RS-DDH run on CdCs3Cl5 (I4/mcm) finished: computed largest energy gap near the Fermi level = 6.739 eV, computed E_LUMO − E_HOMO = 6.739 eV
HSE run on Al3Ga2In2Sb7 (P1), neutral point defect Sb_{Al} (site 2 of 3), supercell size: 28 atoms finished: computed largest energy gap near the Fermi level = 0.231 eV, computed E_LUMO − E_HOMO = 0.230 eV
HSE run on Sc3Ga3Al2N8 (P-4), neutral Sc-on-Ga antisite (site 2 of 2), 32-atom cell finished: computed largest energy gap near the Fermi level = 4.178 eV, computed E_LUMO − E_HOMO = 4.178 eV
HSE run on stannite ZnCu2GeTe4 (remark: doubtful) finished: computed largest energy gap near the Fermi level = 0.492 eV, computed E_LUMO − E_HOMO = 0.492 eV
r²SCAN run on Zn6CdPbSe8 (P-42m), neutral point defect Li_{i}, supercell size: 32 atoms finished: computed largest energy gap near the Fermi level = 0.560 eV, computed E_LUMO − E_HOMO = 0.000 eV
GGA-PBEsol run on Al5P3As2 (Cm), point defect Si_{P} (site 2 of 3), 1/15 substitution finished: computed largest energy gap near the Fermi level = 1.097 eV, computed E_LUMO − E_HOMO = 0.000 eV
HSE run on ferroelectric LiNbO3 (R3c), K substituting for Nb, 12.5% K (remark: doubtful) finished: computed largest energy gap near the Fermi level = 1.827 eV [experimental value: undoped LiNbO3 (trigonal, R3c): band gap 4.0 eV]
HSE run on Zn7CdO8 (P3m1), neutral point defect V_{O} (site 1 of 8), supercell size: 48 atoms finished: computed largest energy gap near the Fermi level = 1.135 eV, computed E_LUMO − E_HOMO = 1.135 eV
r²SCAN run on NbCs3O8 (I-42m) finished: computed largest energy gap near the Fermi level = 3.378 eV, computed E_LUMO − E_HOMO = 3.378 eV
r²SCAN run on Y3SbO7 (Cmcm), point defect Hf_{Y} (8-fold site), 1/12 substitution finished: computed largest energy gap near the Fermi level = 2.794 eV, computed E_LUMO − E_HOMO = 0.155 eV
r²SCAN+rVV10 run on rocksaline MoMgN2, point defect Mn_{Mg}, 5.56% Mn doping finished: computed largest energy gap near the Fermi level = 0.838 eV, computed E_LUMO − E_HOMO = 0.838 eV
HSE12 run on Hg3Cd4SeTe6 (P1) finished: computed largest energy gap near the Fermi level = 0.925 eV, computed E_LUMO − E_HOMO = 0.925 eV
HSE run on MgFeF4 (C2/c) (remark: doubtful) finished: computed largest energy gap near the Fermi level = 3.999 eV
DD-RSH-CAM run on zircon-type VLuO4 (I41/amd), point defect W_{Lu}, 1/6 substitution (remark: doubtful) finished: computed largest energy gap near the Fermi level = 2.724 eV [experimental value: undoped VLuO4 (I41/amd): band gap 3.87 eV (luminescence excitation spectra)]
GW (G0W0 from r²SCAN) run on AgNCO (P21/m) finished: computed largest energy gap near the Fermi level = 3.909 eV, computed E_LUMO − E_HOMO = 3.909 eV
HSE run on Hg2Cd2SeTe3 (Pmm2), neutral point defect V_{Te} (site 2 of 2), supercell size: 32 atoms finished: computed largest energy gap near the Fermi level = 1.266 eV, computed E_LUMO − E_HOMO = 1.266 eV
HSE run on ZnCdTe2 (C2), point defect Sb_{Te} (next to 2 Cd and 2 Zn), 8.33% Sb doping finished: computed largest energy gap near the Fermi level = 1.384 eV, computed E_LUMO − E_HOMO = 0.000 eV
r²SCAN+D4 run on zincblende MgTe, point defect As_{Te}, 1/16 substitution finished: computed largest energy gap near the Fermi level = 3.003 eV, computed E_LUMO − E_HOMO = 0.000 eV [experimental value: undoped MgTe (F-43m): band gap 3.5 eV (quoted in the Experimental column of Table 1)]
GGA-PBEsol run on SnCa2S4 (Pbam), neutral point defect V_{S} (next to 4 Ca and 1 Sn), supercell size: 28 atoms finished: computed largest energy gap near the Fermi level = 0.290 eV, computed E_LUMO − E_HOMO = 0.290 eV [experimental value: undoped SnCa2S4 (orthorhombic): band gap 2.32 eV]
r²SCAN run on Al2SrSe4 (Cccm) finished: computed largest energy gap near the Fermi level = 3.688 eV, computed E_LUMO − E_HOMO = 3.688 eV
HSE06+D3(BJ) run on CrAgO3F (C2/m) finished: computed largest energy gap near the Fermi level = 3.208 eV, computed E_LUMO − E_HOMO = 3.208 eV
r²SCAN run on ZrCdRbF7 (Cmcm), point defect Hg_{Cd}, 1/4 substitution finished: computed largest energy gap near the Fermi level = 4.724 eV, computed E_LUMO − E_HOMO = 4.724 eV
HSE run on tetragonal zircon VBiO4 (I41/amd), point defect Co_{Bi}, 1/8 substitution finished: computed largest energy gap near the Fermi level = 2.403 eV, computed E_LUMO − E_HOMO = 2.403 eV, total spin magnetic moment of the cell = 4 Bohr magnetons, maximum local spin moment = 3.143 Bohr magnetons
HSE run on NbScSr2O6 (C2/m) finished: computed largest energy gap near the Fermi level = 4.512 eV, computed E_LUMO − E_HOMO = 4.512 eV
HSE run on wurtzite-derived BeSiN2 finished: computed largest energy gap near the Fermi level = 6.492 eV, computed E_LUMO − E_HOMO = 6.492 eV
HSE run on BeSrAsH (P3m1), neutral point defect H_{i}, supercell size: 36 atoms (remark: doubtful: the moment doesn't fit the electron count, so bands are partly filled on this k-mesh) finished: computed largest energy gap near the Fermi level = 1.494 eV, computed E_LUMO − E_HOMO = 0.000 eV, total spin magnetic moment of the cell = 0.756 Bohr magnetons, maximum local spin moment = 0.103 Bohr magnetons
HSE run on MgHg3S4 (P-43m) finished: computed largest energy gap near the Fermi level = 1.385 eV, computed E_LUMO − E_HOMO = 1.385 eV
LDA run on MnCaGe2O7 (C2), point defect Cl_{O} (site 2 of 4), 1/21 substitution finished: computed largest energy gap near the Fermi level = 0.414 eV, computed E_LUMO − E_HOMO = 0.414 eV
evGW@r²SCAN run on Al3InP3As (Pmm2), neutral point defect P_{In}, supercell size: 32 atoms finished: computed largest energy gap near the Fermi level = 0.719 eV
evGW@r²SCAN run on LiRbCl2 (Cmcm), neutral point defect Cl_{Li}, supercell size: 48 atoms (remark: doubtful) finished: computed largest energy gap near the Fermi level = 6.241 eV
DD-r²SCANH run on Cu4P3Se4 (P-1) finished: computed largest energy gap near the Fermi level = 1.690 eV, computed E_LUMO − E_HOMO = 1.690 eV
HSE run on NbTaLi2O6 (P4mm), point defect W_{Nb}, 1/4 substitution finished: computed largest energy gap near the Fermi level = 3.119 eV, computed E_LUMO − E_HOMO = 0.000 eV